First-principles data

* Sn4C3Ge (Pmm2): SCAN computed band gap 0.0 eV
* AlTaO4 (aluminium tantalate) (P-4m2): LDA volume 10 Å³ per atom [measured: AlTaO4 (C2/m): volume 11.73 Å³/atom (diffraction)]
* half-Heusler MnNiSb: r²SCAN (remark: without LO-TO splitting) top optical phonon 232 cm⁻¹
* Mg4SSe3 (Pm), -3.6% uniaxial strain along [001], other dimensions held: SevenNet-0 (machine-learned potential) energy relative to the unstrained cell 7.844 meV/atom, uniaxial stress, positive in tension -2.699 GPa